Calculated properties

Cr3Si-type Mo3Os, r2SCAN structure by PBEsol + Boltzmann transport with a constant mean free path (remark: the same calculation in r2SCAN missed its lab check; the mean Hall coefficient's sign depends on the scattering that is assumed) → nH(295 K) from the magnitude of the mean Hall coefficient 14.2 ×10²² cm⁻³, Hall mobility per nm of mean free path at 295 K 0.568 cm2/V·s
amorphous Si3N4 surface with 4.3 NH2 nm⁻² and 4.3 NH nm⁻², reaction N-H* + Ru(C6H6)(chd) → N-Ru(C6H6)(chd·H)* (Ru(C6H6)(chd) = (benzene)(1,3-cyclohexadiene)ruthenium) at a full inhibitor layer of acetic acid (bound by AcOH + NH2* → C2H3O2* + NH3; 4.3 per nm²), 1.16 nm² cell, gas at 10 Pa by transition-state theory on r²SCAN+rVV10 (remark: not checked against measurements; a spectator ligand has slipped on or left its metal; its edge-sharing tetrahedra may be unusually reactive; one patch of a glass that a learned potential made; the product can fall back, so it assumes a further step that takes 1 s; the slab has a lower form; with estimated vibrations) → log10(r_net / s⁻¹) per site at 150 °C, competing reactions neglected -26.4, log10(r_net / s⁻¹) per site at 250 °C, competing reactions neglected -24.3, log10(r_net / s⁻¹) per site at 350 °C, competing reactions neglected -22.9
(001)-oriented SnF4 surface, reaction Sn* + 4 F* + HNMe2(g) → Sn vacancy + SnF3(NMe2)(g) + HF(g) at a top Sn atom (originally bonded to 6 F), 1.65 nm² cell by r²SCAN+rVV10 (remark: this method missed its lab check on which materials etch) → total reaction energy per atom removed 4.89 eV
Y2Al (Pnma, no. 62), axes b < a < c by r²SCAN → unit-cell edge length a 6.625 angstrom, lattice constant b 5.107 angstrom, c 9.488 angstrom; vs observed: a = 6.642, b = 5.084, c = 9.469 Å (on the paper's own axes)
gas-phase silylation Ru(EtCp)(dmpd) + SiH4 → Ru(EtCp)(SiH3) + Hdmpd, Hdmpd: 2,4-dimethyl-1,3-pentadiene, dmpd: 2,4-dimethylpentadienyl by PW6B95-D3(BJ)//ωB97X-D3(BJ) (remark: not checked against measurements; the saddle lies below the separated products) → enthalpic barrier at 298 K from infinitely separated reactants along the singlet reaction path 30.7 kJ mol⁻¹
low-density amorphous InGaZnO4 (4.75 g/cm³), In atom (bonded to 5 O; to 4 O without the defect; 3.82 Å from the defect) at interstitial H (charge -1; as H on metal; nearest metals Ga at 1.6 Å, Ga at 2.0 Å, Ga at 2.8 Å, Zn at 3.3 Å and In at 3.4 Å) by LAK on r²SCAN geometries (remark: such values missed their lab check, which had only other elements; a learned potential made the glass; usually not the lowest form at this charge) → C_Q(¹¹⁵In) 254 MHz
MoHCp adsorbed on Mo(321) by rev-vdW-DF2 → sum of net atomic Bader charges over the adsorbate -1.32 e, ΔΦ (after minus before adsorption) at one adsorbate per 1.11 nm² -0.37 eV, wavenumber of the stiffest harmonic adsorbate mode 3070 1/cm
Ni2VAl (Fm-3m, no. 225) by r²SCAN (remark: not checked against measurements; the lattice has imaginary phonons at 295 K in one or more functionals) → product of bulk resistivity and electron mean free path, ρ₀λ, for constant mean free path 11.1 ×10⁻¹⁶ Ω m²
O vacancy near the interface of SiO2 on Si0.75Ge0.25(110) strained to Si, 4.7 Å into the amorphous SiO2 from interface 2, at a site bonded to 2 Si, Fermi level at the VBM of Si0.75Ge0.25, against O2 molecules by HISS (remark: one site in one model; not checked against measurements) → E^f (q = +2) 7.71 eV, E^f (q = +1) 8.18 eV, E^f (q = 0) 5.49 eV
the gas-phase reaction BH2OC(CH3)(CHC(CH3)(O)) → BHOC(CH3)(CHC(CH3)(O)) + H by rev-vdW-DF2//PBE0-D3(BJ) (remark: not checked against measurements) → heat of reaction, ΔH, at 298 K 250.3 kJ mol⁻¹
HfSiO4 (I41/amd), interstitial Sn, in the lowest form on its migration path by HSE06 (remark: a rival form or path lies close; not checked against measurements) → lowest of the three principal elastic dipole components, charge +4, Fermi level pinned to the VBM (positive = lattice dilation) 20.0 eV, elastic dipole P_mid (intermediate eigenvalue, positive for outward expansion of the crystal), charge +4, EF = VBM 29.8 eV, largest elastic dipole eigenvalue at charge +4, Fermi energy at the valence-band maximum (positive if the lattice expands) 37.0 eV
pair of neutral Mg and Rh atoms in vacuum, lowest electronic state found, positive if the Rh end is positive by scalar-relativistic r²SCAN → dipole moment at a separation of 1.1 Å 3.10 D, dipole moment at a separation of 1.2 Å 1.88 D, dipole moment at a separation of 1.3 Å 0.40 D, dipole moment at a separation of 1.4 Å -0.30 D, dipole moment at a separation of 1.5 Å -0.51 D, dipole moment at a separation of 1.6 Å -0.46 D